Calculated properties

- CaCl2 in #61: DD-RSH-CAM calculated band gap 8.95 eV [measured: CaCl2 (Pnnm): band gap = 10.5 eV (single crystal, XPS and quantum yield)]
- PtBe in #198: PBE incompressibility 195 GPa
- KLuHgF6 in #174: r²SCAN enthalpy of formation -3.17 eV per atom
- LuAuBe in #194: r²SCAN magnetic moment 0.00 μB/atom
- BaMnH3 in #221: r²SCAN enthalpy of formation -0.27 eV per atom
- Ca2RuTcO6 in #14: r²SCAN calculated band gap 0.00 eV
- Pb2LuSbO6 in #14: r²SCANh calculated band gap 3.86 eV
- Tl4MnS3 in #156: r²SCAN, by a search for non-collinear orders M_tot (noncollinear) 0.00 μB per formula unit
- melilite-type Ba2CoSi2O7: PBEsol ρ_calc 4.63 g/cm³
- LaGdCo2O6 in #31: r²SCAN calculated band gap 0.80 eV
- Cs3NiO4 in P21/m: r²SCAN+rVV10 enthalpy of formation -1.24 eV per atom
- Eu2Cr5O10 in P-1: r²SCAN+U (remark: the magnetic order is undecided) highest magnetic moment on any atom 6.31 μ_B, Js 0.55 T, absolute spin polarisation at the Fermi level 100 %, energy gain of the FM state over the most stable alternative spin configuration -26 meV per magnetic atom
- PdPtCuGa in #129: r²SCAN ρ_calc 13.03 g/cm³, formation energy with respect to competing phases 23 meV/atom, E_coh 4.60 eV per atom, DOS(EF) 0.30 per eV per atom
- CaAs in #189: r²SCAN+rVV10 enthalpy of formation -1.29 eV per atom
- TeO3 in #182, ISPIN = 1: r²SCAN ρ_calc 6.65 g/cm³, E_coh 3.55 eV per atom [measured: TeO3 (R-3c): density = 5.1 g/cm³]
- double perovskite Cs2NaInCl6: G0W0 with the Bethe-Salpeter equation (from r²SCAN) calculated G0W0+BSE optical gap 5.09 eV, lowest G₀W₀-BSE excitation energy at Q = 0 5.09 eV, calculated binding energy of the exciton associated with the optical gap 1.08 eV [measured: optical gap = 4.9 eV (powder, UV-vis absorption)]
- ZnMoCl4 in Cm: r²SCAN+U+rVV10 enthalpy of formation -1.16 eV per atom
- La8Co2Si5 in #1: r²SCAN magnetic moment 0.00 μB/atom
- ZrTe4Cl4 in #8: r²SCAN+D4 enthalpy of formation -1.05 eV per atom
- TaMoC2 in #194: PBE magnetic moment 0.00 μB/atom
- KFeS2 in #122: r²SCAN linear response magnon bandwidth from linear-response theory 192 meV, linear-response Curie–Weiss temperature ΘCW -1474 K, magnon velocity from linear response 69.6 km s⁻¹
- VO in #38: r²SCAN+U highest magnetic moment on any atom 2.15 μ_B, Js 0.00 T, energy gain of the FM state over the most stable alternative spin configuration -450.1 meV per magnetic atom
- CoHfN in P4/nmm: r²SCAN ρ_calc 11.85 g/cm³, E_coh 6.55 eV per atom, DOS(EF) 0.31 per eV per atom
- NaBiCu2O4 in #44: r²SCAN max. AM spin splitting 0.15 eV, average altermagnetic (AM) splitting of opposite-spin bands 0.022 eV, altermagnetic (AM) stabilisation energy ΔE = min(E_non-AM) − min(EAM) 7.8 meV per magnetic atom
- KMnCl3 in #62: r²SCAN+U highest magnetic moment on any atom 4.49 μ_B, Js 0.00 T, energy gain of the FM state over the most stable alternative spin configuration -31 meV per magnetic atom [measured: ordered moment = 3.78 μB (orthorhombic, for Mn, 1.4 K)]
- RbSr2Br5 in I4/mcm: r²SCAN+rVV10 enthalpy of formation -2.32 eV per atom
- 3R-Lu2CCl2: r²SCAN+rVV10 V/N 20.0 Å3/atom
- Cu2ZnSiTe4 in #31: r²SCAN ρ_calc 5.71 g/cm³, E_coh 3.10 eV per atom [measured: Cu2ZnSiTe4 (stannite, I-42m): density = 5.77 g/cm³ (300 K, X-ray)]
- NaSr2LaSe4 in #65: HSE06 calculated lowest direct bandgap 3.01 eV
- calcite-type CrBO3: r²SCAN+U incompressibility 214 GPa
- MgHPO4 in P21: r²SCAN magnetic moment 0.00 μB/atom
- Rb3CrS4 in #114: r²SCAN enthalpy of formation -1.12 eV per atom